Computed values

Task: estimate the HSE06 result for RbCuHfSe3 (space group P21/m).
Answer: average volume per atom 26.6 Å³/atom

Q: What does r2SCAN give for SnAu<sub>3</sub> (space group I4/mmm)?
A: The average volume per atom is 19.0 Å³/atom.

Q: What does r2SCAN+U give for GaFeMnO<sub>4</sub> (space group Imma)?
A: The average volume per atom is 10.8 Å³/atom.

Q: What does r2SCAN give for Au<sub>5</sub>Pd<sub>5</sub>Mn<sub>2</sub> (space group C2/m)?
A: The average volume per atom is 16.0 Å³/atom.

Q: What does r2SCAN give for murdochite-type MnMg<sub>6</sub>O<sub>8</sub>?
A: The average volume per atom is 9.8 Å³/atom.

Measurements on Dy2O3 (Ia-3) find a volume of 15.01 Å³/atom (diffraction).
Q: What does PBE0 give for bixbyite dysprosium(III) oxide?
A: The average volume per atom is 14.9 Å³/atom.

Q: What does r2SCAN give for Ti<sub>3</sub>Se<sub>4</sub> (space group P6<sub>3</sub>/m)?
A: The average volume per atom is 21.8 Å³/atom.

Task: estimate the r2SCAN+rVV10 result for Sb3Se2 (space group C2/m).
Answer: average volume per atom 27.9 Å³/atom

Q: What does r2SCAN give for LuLi<sub>3</sub>I<sub>6</sub> (space group C2)?
A: The average volume per atom is 33.9 Å³/atom.

Task: estimate the PBE0 result for Sr2Ga6O11 (space group Pnnm).
Answer: average volume per atom 12.9 Å³/atom

Q: What does r2SCAN give for CrZn5 (space group Cmmm)?
A: The average volume per atom is 14.2 Å³/atom.

Task: estimate the r2SCAN result for Li5CuAl2 (space group R3m).
Answer: average volume per atom 15.1 Å³/atom